According to DFT-r2SCAN, the neutral N vacancy (site 2 of 8) in ordered Ge₀.₅Si₂.₅N₄ (space group Pm, no. 6) (calculated in a cell of 28 atoms) has a cell spin magnetic moment of 1 μ_B and a maximum local spin moment of 0.076 μ_B.
Experiment gives Nb2O5 (phase not stated) an electron affinity of 4.33 eV. At the DFT-PBE level, the Nb₂O₅(010) surface (space group Pmmn, no. 59) (slab thickness = 12.9 Å) shows an EA of 4.42 eV.
According to DFT-PBEsol, Au replacing Co in Fe₂CoNi (space group P4/mmm, no. 123) (Au doping level: 25%) has a density of states N(E) averaged over approximately EF ± 0.4 eV of 0.957 states/eV per atom, a spin polarization near the Fermi level of -34.49 %, a cell spin magnetic moment of 27.33 μ_B and a maximum local spin moment of 2.554 μ_B.
According to DFT-PBE, Ge substituting for Sb (site 1 of 4) in GaAl3Sb4 (space group R3m) (1 in 16) has a calculated largest spacing between adjacent energy levels near the Fermi level of 0.700 eV and a calculated occupied-unoccupied gap of 0.000 eV.
According to RPBE, the BaFe₂S₄(100) surface (space group I4/m, no. 87) (slab thickness = 3.6 Å) (remark: doubtful) has a density of states N(E) averaged over approximately EF ± 0.2 eV of 1.352 states/eV per atom.
According to GFN1-xTB (tight binding), ordered InP₀.₇₅Sb₀.₂₅ (space group P4̄3m, no. 215) has an estimated Vickers hardness (empirical correlation) of 1.892 GPa, a longitudinal wave speed cL in a polycrystal of 3.994 km/s, an aggregate shear-wave velocity VS of 1.590 km/s and a Debye temperature from elastic constants of 176.2 K.
According to WC, the HfNi₂Si₂(100) surface (space group I4/mmm, no. 139) (slab thickness = 5.6 Å) has a density of states N(E) averaged over approximately EF ± 0.2 eV of 0.742 states/eV per atom.
At the DFT-r2SCAN level, neutral antisite P on the In sublattice (site 5 of 5) in ordered InP₀.₆Sb₀.₄ (space group Cm, no. 8) (pure-element reservoirs, 30-atom supercell) shows an E_form of 2.73 eV.
At the DFT-r2SCAN level, Hf replacing Zr in TiZrCN (space group R3m, no. 160) (substitution level 1/7) shows a density of states N(E) averaged over approximately EF ± 0.4 eV of 0.285 states/eV per atom.
At the DFT-PBE level, the TiTaAl₄(010) surface (space group Amm2, no. 38) (slab thickness = 5.8 Å) shows a WF of 4.30 eV.
At the MACE-MPA-0 (machine-learned potential) level, the neutral Ag vacancy (next to 8 Ag, 2 In and 2 Sn) in Ag₉InSnSb (space group P4mm, no. 99) (pure-element reservoirs, 24-atom supercell) shows an E_form of 0.44 eV.
According to DFT-r2SCAN, the neutral S vacancy in a sheet of ZrS₂ (in-plane biaxial strain ε = -0.75%, 36-atom cell, S-rich limit) (remark: doubtful: it includes the strain energy of another functional's geometry) has an E_form of 3.37 eV.
According to LAK, InGaSc₄N₆ (space group Cm, no. 8) (remark: doubtful: it includes the strain energy of another functional's geometry) has an E_f of -1.37 eV per atom.
At the mBJ level, the neutral Mg vacancy in ordered Mg₀.₇₅Zn₀.₂₅O (space group Pm3̄m, no. 221) (calculated in a cell of 32 atoms) (remark: doubtful) shows a cell spin magnetic moment of 2 μ_B.
At the DFT-PBEsol level, Hg₄SeTeS₂ (space group Pmm2, no. 25) shows a highest phonon frequency at q = 0 for the cell used in the calculation of 255.7 cm⁻¹ and an alloy formation enthalpy from the Pmm2 parent compounds Hg₄SeTe₃ and Hg₄SeS₃ of 15.09 meV per atom.
At the DFT-PBE level, the HfSiO₄(110) surface (space group F4̄3m, no. 216) (slab thickness = 8.7 Å) shows an ionization potential (IP) of 5.90 eV.
According to DFT (LDA), a neutral Pd vacancy (next to 4 La, 4 Pd and 4 Pt) in La2Pt3Pd3 (space group P-4m2) (32-atom cell, from the pure elements) has an E_form of 1.36 eV.
According to DFT-PBE, the neutral Rh vacancy in YRh₂ (space group Fd3̄m, no. 227) (24-site supercell, μ_Rh at the Rh-rich limit) (remark: doubtful: it includes the strain energy of another functional's geometry) has an E_form of 2.15 eV.
At the DFT-PBEsol level, the (11-20) surface of Zn2SeTe (space group P3m1) (8.3 Å film) shows an ionization potential (IP) of 5.51 eV.
At the DFT-r2SCAN level, the ilmenite NaSbO₃(112̄0) surface (space group R3̄, no. 148) (slab thickness = 8.0 Å) shows an EA of 4.69 eV.
According to HSE03, YOI (space group P4/nmm, no. 129) has a calculated band gap of 4.22 eV.
At the DFT-PBE level, the (010) surface of Nb2CN (space group C2/m) (7.9 Å film) shows a WF of 3.65 eV.
Experiment gives AlSb (F-43m) a volume of 28.86 Å³/atom (diffraction). According to DFT-PBEsol, zinc-blende AlSb has a volume per atom of 29.1 Å3/atom.
At the DFT-r2SCAN level, the ordered Ga₀.₇₅Al₀.₂₅As(112̄0) surface (space group P3m1, no. 156) (slab thickness = 8.0 Å) shows a γ_surf of 0.66 J/m^2.